DFT results

AlNi2Si3 in R3m / r2SCAN / formation energy: -0.47 eV/atom
Li2NiMn3O8 in R-3m / r2SCAN+U / calculated least direct gap: 1.92 eV
NpRaO3 in Imma / PBE / calculated band gap: 0.00 eV
Ra2LaBiO6 in C2/m / HSE06 / formation energy: -2.33 eV/atom
TcCsCl5 in Pmmn / r2SCAN+rVV10 / calculated least direct gap: 0.67 eV
PbRb2O3 in Cmc21 / r2SCAN / volume: 20.4 Å³/atom [experimental value: volume = 20.34 Å³/atom (diffraction)]
AlNaP2 in I-4m2 / r2SCAN / magnetic moment: 0.00 μB/atom
Cs2LuRe(CN)6 in Fm-3m / r2SCAN / formation energy: -0.54 eV/atom
NbScPr2As2 in P-4m2 / r2SCAN / formation energy: -1.03 eV/atom
InPt4Sc2Lu in P4/mmm / r2SCAN / shear modulus: 37 GPa / Young's modulus: 101 GPa
TaBa2O3N in Cmme / r2SCAN / calculated band gap: 1.39 eV
InSe in Pnnm / r2SCAN / formation energy: -0.65 eV/atom [experimental value: InSe (phase not stated): formation enthalpy = -0.607 eV/atom (298 K)]
LiAlS2 in Pna21 / an optimally tuned hybrid (PBE-based) / calculated excess of the least direct gap over the band gap, by the optimally tuned hybrid: 0.13 eV / tuned share of exact exchange at short range: 39.2 % / spread of the Wannier function that it's tuned on: 1.84 Å²
CsFeC3N3 in R3m / PBEsol / density: 3.67 g/cm³
TcI3 in Pmmn / r2SCAN / magnetic moment: 0.00 μB/atom
PbBiO2Br in I4mm / r2SCAN+rVV10 / magnetic moment: 0.00 μB/atom
Ba2NiSbO6 in Fm-3m / r2SCAN+U / largest atomic moment: 1.52 μB / magnetisation: 0.09 T / size of the spin polarisation at Fermi level: 97 % / lead of parallel spins over the best other order: 45.3 meV per magnetic atom
Mn2Na4O5 in Fddd / r2SCAN / formation energy: -1.91 eV/atom
Tc6Cs4S13 in C2/c / HSE06 / calculated least direct gap: 1.69 eV
Ru2SrBaO6 in P4/mmm / r2SCAN / largest atomic moment: 1.16 μB / magnetisation: 0.39 T / size of the spin polarisation at Fermi level: 64 % / lead of parallel spins over the best other order: 11 meV per magnetic atom
Nb4ReOs3 in Im-3m / PBE / formation energy: -0.16 eV/atom
TiBa2PoO6 in R3m / HSE06 with spin-orbit coupling / excess of the least direct gap over the band gap by HSE06 with spin-orbit coupling: 0.03 eV / narrowing of HSE06's band gap by spin-orbit coupling: 0.76 eV
SmRuSi in P4/nmm / the Hubbard-I limit (on PBEsol, with multiplets scaled to measurement) / height of the empty 4f level above the Fermi level: 1.07 eV / valence of the lanthanide in the Hubbard-I limit: 3
WFeP in P-62m / PBE / density: 12.22 g/cm³ / cohesive energy: 6.02 eV/atom / states at Fermi level: 0.86 per eV per atom